First-principles data

compound & space group & case & theory & remark & result & lab value \\
\hline
Sc$_{2}$WBiO$_{8}$ & Cmmm, no. 65 & - & GGA-PBEsol & - & enthalpy of formation -2.49 eV per atom & - \\
ScRh$_{2}$CoC & P4/mmm, no. 123 & - & GGA-PBEsol & - & DOS near E$_{F}$ (about ±0.4 eV) 0.402 states/eV per atom & - \\
Li$_{17}$CoO$_{18}$ & R3m, no. 160 & far pair & r²SCAN & - & net spin magnetization integrated over the cell 10 μ_B & - \\
AlN & - & Pt$_{Al}$, 1 in 36 & GW (G0W0@r2SCAN) & - & theoretical energy gap between occupied and unoccupied states 2.145 eV & - \\
Nb4GaSb2 & I4/mcm & - & GGA-PBEsol & - & enthalpy of formation -0.37 eV per atom & - \\
Cd2Zn3S2Se3 & Imm2 & (100) surface, 8.0 Å film & HSE & - & theoretical minimum direct band gap 2.568 eV & - \\
Cd5S2SeTe2 & Cm & (010) surface, 8.7 Å film & HSE & - & E$_{vac}$ − E$_{CBM}$ 3.83 eV & - \\
CaHgBr$_{2}$ & R$\bar{3}$m, no. 166 & - & r²SCAN & without LO-TO splitting & highest optical phonon frequency at Γ 234 cm^-1 & - \\
SrMg$_{2}$Y & P4/mmm, no. 123 & (1 1 0) surface plane, 11.1 Å film & TASK & - & work function Φ 2.99 eV & - \\
YSc5InN7 & R3m & Pb substituting for Sc (site 2 of 5), 1 in 15 & r²SCAN & - & substitution energy E$_{sub}$ 7.40 eV & - \\
La4YIn5 & P4/mmm & (101) surface, 11.2 Å film & r2SCAN+SOC & - & DOS near E$_{F}$ (about ±0.2 eV) 0.910 states/eV per atom & - \\
Co$_{5}$NiAg$_{2}$ & Cm, no. 8 & Pt$_{Ag}$ (next to 2 Ag and 11 Co), 1 in 6 & GGA-PBEsol & - & substitution energy E$_{sub}$ -1.04 eV & - \\
δ-Al$_{3}$Ni$_{2}$ & - & Pb$_{Al}$ (11-fold site), 1 in 18 & r²SCAN & - & substitution energy E$_{sub}$ 1.81 eV & - \\
YCo$_{4}$Sn$_{2}$Ge$_{4}$ & I$\bar{4}$2m, no. 121 & (0 0 1) surface plane, 8.3 Å film & HSE & - & theoretical band gap 0.00 eV & - \\
Co$_{2}$Ge & P4/nmm, no. 129 & (0 0 1) surface plane, 11.7 Å film & GGA-PBEsol & - & DOS near E$_{F}$ (about ±0.2 eV) 1.092 states/eV per atom; spin polarization P close to the Fermi level -65.89 %; maximum local spin moment 1.233 μ_B & - \\
CsCuSe$_{4}$ & P2$_{1}$2$_{1}$2$_{1}$, no. 19 & V$_{Se}^{0}$ (next to 1 Cu and 1 Se), 48-atom cell, from the pure elements & r²SCAN & doubtful: it includes the strain energy of another functional's geometry & formation energy 0.89 eV & - \\
ordered In$_{0.75}$Al$_{0.25}$As & P3m1, no. 156 & In$_{Al}^{0}$, 32-atom cell, from the pure elements & PET-MAD-S 1.6 (machine-learned potential) & - & formation energy 0.31 eV & - \\
Sc$_{4}$RhPd$_{2}$In & R$\bar{3}$m, no. 166 & Au$_{Pd}$, 1 in 8 & HSE & - & DOS near E$_{F}$ (about ±0.4 eV) 0.442 states/eV per atom & - \\
ZrWMo$_{2}$S$_{8}$ & P$\bar{6}$m2, no. 187 & Se$_{S}$ (site 1 of 4), 1 in 24 & r2SCAN+D3(BJ) & doubtful: the cells may differ in a second way, such as a distortion that only some of them made, so their differences needn't come from the stated change & DOS near E$_{F}$ (about ±0.4 eV) 0.124 states/eV per atom & - \\
YNi$_{5}$B$_{2}$ & Immm, no. 71 & V$_{Y}^{0}$, 32-atom cell, from the pure elements & LDA & doubtful: it includes the strain energy of another functional's geometry & formation energy 5.34 eV & - \\
cubic AlF$_{3}$ & - & - & r²SCAN & - & unit cell dimension a 3.595 Å & - \\
L21 ScAg$_{2}$In & - & In$_{Ag}^{0}$, 64-atom cell & HSE & doubtful & DOS near E$_{F}$ (about ±0.4 eV) 0.317 states/eV per atom & - \\
Sr$_{2}$MnGe$_{2}$O$_{7}$ & P$\bar{4}$2$_{1}$m, no. 113 & - & AM05 & - & maximum local spin moment 4.447 μ_B & ordered moment = 3.99 μB (for Mn, 2.5 K, neutron powder diffraction) \\
TiCo$_{2}$NiSi$_{2}$ & P2$_{1}$/m, no. 11 & - & r²SCAN & - & unit cell dimension a 5.621 Å; length of lattice vector b 3.623 Å; c-axis length 6.912 Å; ρ$_{calc}$ 6.622 g/cm^3; ⟨d$_{NN}$⟩ 2.312 Å; cell angle beta (conventional cell) 91.30 deg & - \\
WTe$_{2}$ & - & S$_{Te}$ in a sheet, 1 in 24 & r²SCAN & - & unit cell dimension a 3.543 Å; thickness d from the bottommost to the topmost atom 3.787 Å; average bond length at the dopant site (3 nearest neighbors) 2.410 Å; per-atom area change ΔA/A$_{0}$ -0.999 % & - \\
BiTaO$_{4}$ & Cm, no. 8 & (0 1 0) surface plane, 7.9 Å film & LDA & doubtful: it includes the strain energy of another functional's geometry & surface energy 0.63 J/m² & - \\
ε-TiO & - & Ce$_{Ti}$ (6-fold site), 16.7% Ce & GGA-PBEsol & doubtful: the average over energy may be far from the value at the Fermi level itself, and can even change the other way & DOS near E$_{F}$ (about ±0.4 eV) 0.762 states/eV per atom & - \\
Al$_{5}$In$_{2}$GaSb$_{4}$As$_{4}$ & P1, no. 1 & - & PBEsol+D3(BJ) & doubtful: it includes the strain energy of another functional's geometry & enthalpy of formation 0.03 eV per atom & - \\
BaThSb$_{2}$ & R$\bar{3}$m, no. 166 & (11$\bar{2}$0) surface plane, 9.2 Å film & MACE-MPA-0 (machine-learned potential) & - & surface energy 0.73 J/m² & - \\
La3IrNi2Sn3 & P-62m & - & HSE & doubtful: it includes the strain energy of another functional's geometry & enthalpy of formation -0.79 eV per atom & - \\
YZr$_{2}$Cu$_{9}$ & R$\bar{3}$m, no. 166 & Y$_{Zr}^{0}$, 36-atom cell, from the pure elements & SevenNet-0 (machine-learned potential) & - & formation energy -0.15 eV & - \\
TaNb$_{3}$W$_{3}$Mo & R3m, no. 160 & Hf$_{Ta}$, 1 in 4 & GGA-PBEsol & - & substitution energy E$_{sub}$ 0.50 eV & - \\